Computed values

Lu$_{2}$O$_{2}$S [P$\bar{3}$m1] | MACE-MPA-0 (machine-learned potential) | volume: 15 Å³ per atom
AgF$_{6}$MnRb$_{2}$ [Fm$\bar{3}$m], uniaxial strain ε = -0.8% along [111] | PET-OMat-S (machine-learned potential) | volume: 17 Å³ per atom
Ga$_{3}$Sr [Pm$\bar{3}$m] | GGA-PBEsol | volume: 22 Å³ per atom
NbO$_{8}$Si$_{2}$Y [I$\bar{4}$m2] | PET-OMat-S (machine-learned potential) | volume: 11 Å³ per atom
As$_{2}$NiSn [R3m] | GGA-PBE | volume: 23 Å³ per atom
Fe$_{3}$Li$_{3}$O$_{8}$Pd [R$\bar{3}$m], +0.8% (0001) biaxial strain | r²SCAN | volume: 10 Å³ per atom
As$_{2}$GaLiO$_{7}$ [C2] | vdW-DF-C09 | volume: 12 Å³ per atom
Co [Fm-3m] | optB88-vdW | volume: 11 Å³ per atom; vs lab value: volume = 11.13 Å³/atom (291 K, diffraction)
PPbSY [P4/mmm] | vdW-DF-cx | volume: 24 Å³ per atom
ordered W$_{0.5}$Mo$_{0.5}$SeTe [P3m1] | optB88-vdW | volume: 24 Å³ per atom
Cr$_{2}$Mn$_{2}$O$_{8}$Zn [Cmce] | PBE+U | volume: 12 Å³ per atom
Co2PdPtCu4 [P4mm] | EAM (force field) | volume: 12 Å³ per atom
ordered Mg$_{0.25}$Zn$_{0.75}$O [P3m1], -1% (0001) biaxial strain | rigid-ion Morse (force field) | volume: 12 Å³ per atom
ordered GaP$_{0.5}$As$_{0.5}$ [P$\bar{4}$m2] | GGA-PBE | volume: 23 Å³ per atom
AsAuCa$_{2}$ [Fm$\bar{3}$m], -1.5% (110) biaxial strain | GGA-PBE | volume: 24 Å³ per atom
B1 NSc | PW91 | volume: 12 Å³ per atom; vs lab value: volume = 10.94 Å³/atom (diffraction)